Simulation summary

PBEsol+SOC predicts that intermetallic YPd2Sn in Fm-3m, cubic (under 5 GPa pressure) has a calculated band gap of 0.00 eV. Experimentally, YPd2Sn (Fm-3m) at ambient pressure has a band gap of 0 eV (a metal, no gap).

GGA-PBEsol predicts that the hafnium nickel silicide HfNi2Si2 in I4/mmm, tetragonal (under 10 GPa pressure) has a DOS within ~0.2 eV of EF of 0.527 states/eV per atom.

r²SCAN gives HfW2N in Cmmm a DOS within ~0.2 eV of EF of 0.657 states/eV per atom, an average vF of 3.633 10⁵ m/s, a Drude plasma energy ħω_p averaged over directions of 4.807 eV and a directionally averaged resistivity–mean free path product of 10.47 10⁻¹⁶ Ω m².

PET-OMat-S (machine-learned potential) predicts that the lutetium aluminum nitride Lu4Al3N7 in R3m, rhombohedral (remark: without LO-TO splitting) has a top zone-centre optical mode of 660 cm^-1.